We ran PET-OMAD-S (machine-learned potential) on Sn2Ge5Si in R3m and found that its formation energy is 0.1 eV per atom.
We ran DFT-PBEsol on MgZnO<sub>2</sub> in #141 and found that its mean electron effective mass is 0.27 electron masses.
When LiFeSb in #129 is calculated with DFT-r2SCAN, the density of states within about 0.2 eV of the Fermi level is 0.468 states/eV per atom, the spin polarisation near the Fermi level is -31.15 % and the largest spin moment on one atom is 2.896 μB.
When ScGe<sub>2</sub>SbSe<sub>5</sub> in #156 is calculated with DFT (LDA), the hole mass (harmonic mean over directions) is 0.441 m_e.
When HfTa3C4 in Pm-3m is calculated with PET-OMat-S (machine-learned potential), the shear modulus (Hill average) is 184.9 GPa, the Young's modulus (Hill average) is 457.4 GPa, the elastic constant C11 is 623.3 GPa, the elastic constant C12 is 123.4 GPa, the elastic constant C44 is 150.8 GPa and the Poisson's ratio (Hill average) is 0.237.
When ZnCdGeSiO<sub>6</sub> in #146 (+2% axial strain in the [0001] direction) is calculated with DFT-PBEsol, the energy relative to the unstrained cell is 1.962 meV/atom and the uniaxial stress, positive in tension is 3.200 GPa.
We ran DFT-r2SCAN on a nanosheet of Sb<sub>2</sub>Se<sub>2</sub>Te (under an in-plane biaxial strain of +1.5%) (remark: doubtful) and found that its ionization potential is 5.7 eV.
When PbF<sub>2</sub> in #19 (applied [100]–[010] shear of +2.25%) is calculated with B3LYP, the calculated band gap is 5.9 eV. In experiments on unstrained PbF2 (phase not stated), the band gap is 5.8 eV (300 K).
When PbGe<sub>2</sub>Se<sub>3</sub> in #164 (biaxially strained by -0.8% in the (0001) plane) is calculated with DFT-PBEsol, the energy relative to the unstrained cell is 0.983 meV/atom and the mean in-plane stress, positive in tension is -0.786 GPa.
When Nb<sub>2</sub>S<sub>5</sub> in #59 is calculated with DFT-r2SCAN, the formation energy is -0.9 eV per atom.
We ran DFT-PBE on ZrTi<sub>3</sub>O<sub>8</sub> in #21 (applied [100]–[010] shear of +1.2%) (remark: doubtful: the cells may differ in a second way, such as a distortion that only some of them made, so their differences needn't come from the stated change) and found that its mean distance to the nearest neighbour is 1.937 Å.
When HgGaSeTe in #5 is calculated with MACE-MPA-0 (machine-learned potential) (remark: doubtful: it relaxed to a cell whose proportions differ from the given one's by over 8%), the volume is 36 Å³ per atom.
When Ba<sub>2</sub>ZrPbO<sub>6</sub> in #87 is calculated with DFT-PBEsol, the static dielectric constant is 31.
When CuSn<sub>3</sub>O<sub>4</sub> in #25 is calculated with r2SCAN+D3(BJ), the density of states within about 0.2 eV of the Fermi level is 0.207 states/eV per atom.
We ran PBE0 on AgAlS<sub>2</sub> in #160 and found that its calculated band gap is 3.3 eV. Experiment gives AgAlS2 (I-42d) a band gap of 3.13 eV (single crystal, room-temperature gap).
When CrI2 in P21 (+1.5% biaxial strain in the (010) plane) is calculated with SCAN (remark: doubtful), the hole mass (harmonic mean over directions) is 2.139 m_e.